UO3 [Pm-3m, no. 221] | LDA+U | volume 17.4 Å³ per atom [lab value: volume = 17.82 Å³/atom (diffraction)]
Mo2Ga2C [P63/mmc], -1.6% uniaxial strain along [0001] | DFT-PBEsol | volume 14.2 Å³ per atom
MgPd4Zn3 [P4/mmm] | DFT-PBEsol | volume 14.1 Å³ per atom
Y3Ru2Al [P4/mmm, no. 123] | DFT-r2SCAN | volume 21.0 Å³ per atom
Sc2TiZnN [P4/mmm, no. 123] | MS-B86bl | volume 16.1 Å³ per atom
Cd2HgZnSe4 [Imm2] | DFT-r2SCAN | volume 27.4 Å³ per atom
C5H4N2O3S2 [P-1, no. 2] | r²SCAN+rVV10 | volume 10.6 Å³ per atom [lab value: volume = 11.38 Å³/atom (293 K, diffraction)]
Na2H4InO4Cl [P4/nmm, no. 129] | GAM | volume 13.9 Å³ per atom
B1 YC | DFT-r2SCAN | volume 16.5 Å³ per atom
CuMoSe4 [P1, no. 1], ordered, space group P1, 67% unlike pairs | DFT-PBEsol (remark: doubtful: a label or description may not fit the structure that was computed) | volume 19.4 Å³ per atom
double perovskite Sr2TiMoO6 [Fm-3m, no. 225] | DFT-r2SCAN | volume 12.2 Å³ per atom
Mg8Pt4Pd2ZnAu [P2/m, no. 10] | PET-MAD-S 1.6 (machine-learned potential) | volume 16.0 Å³ per atom
Mo3WSe8 [Cm] | rev-vdW-DF2 | volume 20.6 Å³ per atom
YAuOTe [Cmme, no. 67] | SevenNet-l3i5 (machine-learned potential) | volume 21.4 Å³ per atom
Cd2Zn4STe2Se3 [Cm], -1% biaxial strain in the (001) plane | PET-MAD-S 1.6 (machine-learned potential) | volume 25.7 Å³ per atom
W2VS3Se3 [Cm], +3% biaxial strain in the (100) plane | rev-vdW-DF2 | volume 19.8 Å³ per atom